Compound, Symmetry, System, Theory, Remark, Result, observed
Al₂CdSeTe₃, P1, "+3% uniaxial strain along [010], other dimensions held", HSE06, -, theoretical smallest direct gap 2.378 eV, -
cadmium selenide (CdSe), P4₂/mnm, -, TASK, -, theoretical smallest direct gap 2.150 eV, "CdSe (hexagonal, P63mc): band gap 1.74 eV"
Y2Se2Te, P-3m1, -, r²SCAN, -, theoretical smallest direct gap 1.996 eV, -
scandium indium gallium oxide (Sc₂InGaO₆), P3̄m1, -, r²SCAN, -, theoretical smallest direct gap 2.770 eV, -
Ca2C, Fm-3m, -, HSE06, -, theoretical smallest direct gap 0.831 eV, -
SrLi2GeS2Se2, C2, -, HSE06, -, theoretical smallest direct gap 2.615 eV, -
zinc-blende GaN, F-43m, at 12 GPa, GLLB-SC, -, theoretical smallest direct gap 3.444 eV, "GaN (cubic, F-43m) at ambient pressure: band gap 3.3 eV"
Ruddlesden-Popper O₄Sr₂Ti, I4/mmm, +2.25% shear strain between [001] and [110], WC, -, theoretical smallest direct gap 2.116 eV, -
beta-NaFeO2-type MgN₂Si, -, -2.4% uniaxial strain along [100], vdW-DF-cx, -, theoretical smallest direct gap 4.800 eV, "MgN2Si (Pna21): smallest direct gap 6.35 eV (film, optical transmittance)"
silver tin lead bromide (Ag₂SnPbBr₆), Cm, -1% biaxial strain in the (001) plane, r²SCAN, -, theoretical smallest direct gap 2.904 eV, -
bismuth gallium oxide (BiGaO₃), Cm, +1% biaxial strain in the (001) plane, r²SCAN, -, theoretical smallest direct gap 3.501 eV, -
Sb2ScAlO6, R3m, +0.75% shear strain between [1-100] and [0001], r2SCAN+SOC, -, theoretical smallest direct gap 3.742 eV, -
Ca4Mg2Sb3As, Cm, -, HSE12s+SOC, -, theoretical smallest direct gap 1.589 eV, -
potassium tantalum oxide (KTaO₃), Cmmm, -, DSH, -, theoretical smallest direct gap 5.394 eV, "KTaO3 (Pm-3m): smallest direct gap 4.15 eV (295 K, spectroscopic ellipsometry)"
gallium aluminum nitride (Ga₂AlN₃), I4̄m2, -0.75% biaxial strain in the (110) plane, PBEsol+D3(BJ), -, theoretical smallest direct gap 2.569 eV, "Ga2AlN3 (alloy, P63mc): band gap 4.09 eV (film, photoluminescence peak)"
Ba2SrPbTe4, P2/m, -, RS-DDH+SOC, -, theoretical smallest direct gap 2.343 eV, -
Ca₃GeO, Imma, +1.5% biaxial strain in the (001) plane, HSE03, -, theoretical smallest direct gap 0.463 eV, "Ca3GeO (Imma): optical gap 0.8 eV (from a Tauc plot for a direct gap, at room temperature, by diffuse reflectance, on a pressed powder)"
MgCd4Te5, R3m, +1.5% uniaxial strain along [1-100], HSEsol+SOC, -, theoretical smallest direct gap 1.274 eV, -
zinc-blende MgSe, F-43m, -2.25% biaxial strain in the (110) plane, PBEsol, -, theoretical smallest direct gap 2.464 eV, "unstrained MgSe (zinc blende, F-43m): band gap 4.05 eV (300 K)"
cubic BaF₂, -, started as C2/m, N12-SX, -, theoretical smallest direct gap 8.983 eV, smallest direct gap 11.0 eV (far-UV reflectance)
TaNbCo2Si2, P-4m2, +0.75% biaxial strain in the (001) plane, DD-r2SCANH+SOC, "doubtful: the step to a band edge, which was taken from another method's bands, may not hold here", theoretical smallest direct gap 1.748 eV, -
cesium gold hydride (Cs₂AuH₅), I4mm, -, HSE06, -, theoretical smallest direct gap 2.280 eV, -
K2NiF4-type Ba₂O₄Sn, -, +3% shear strain between [001] and [100], PBEsol0, -, theoretical smallest direct gap 5.736 eV; energy relative to the unstrained cell 2.059 meV/atom; shear stress 1.385 GPa, -
gallium oxide (GaO), Imm2, -, revPBE0, -, theoretical smallest direct gap 3.584 eV, -
Ba₂InO₆P, Fm3̄m, "+2.25% biaxial strain in the (001) plane, other dimensions held", HSE06, -, "theoretical smallest direct gap 1.772 eV; energy relative to the unstrained cell 13.70 meV/atom; mean in-plane stress, positive in tension 7.407 GPa", -
thallium rhodium fluoride (TlRhF₆), R3̄, -, r2SCAN+SOC, -, theoretical smallest direct gap 1.381 eV, -
cesium sodium cadmium selenide (CsNaCdSe₂), I4̄m2, -, HSE06, -, theoretical smallest direct gap 2.241 eV, -
magnesium zinc selenide (MgZn₂Se₃), P31m, -, r²SCAN, -, theoretical smallest direct gap 2.184 eV, -
orthorhombic Bi₂S₃, -, +1.5% biaxial strain in the (100) plane, LDA, -, theoretical smallest direct gap 1.299 eV, Bi2S3 (Pnma): smallest direct gap 1.7 eV (electrodeposited film)
AlGaIn₂P₂Sb₂, Pm, -, SG4, doubtful: the gap is so narrow that the bands may be crossed or inverted, theoretical smallest direct gap 0.049 eV, -
wurtzite CdS, P6₃mc, "+2% uniaxial strain along [0001], other dimensions held", LC-ωPBE, -, theoretical smallest direct gap 6.958 eV, unstrained CdS (P63mc): band gap 2.42 eV (bulk)
Br₂Cl₂Cu₂Hg, C2, -, HSE06, -, theoretical smallest direct gap 1.706 eV, -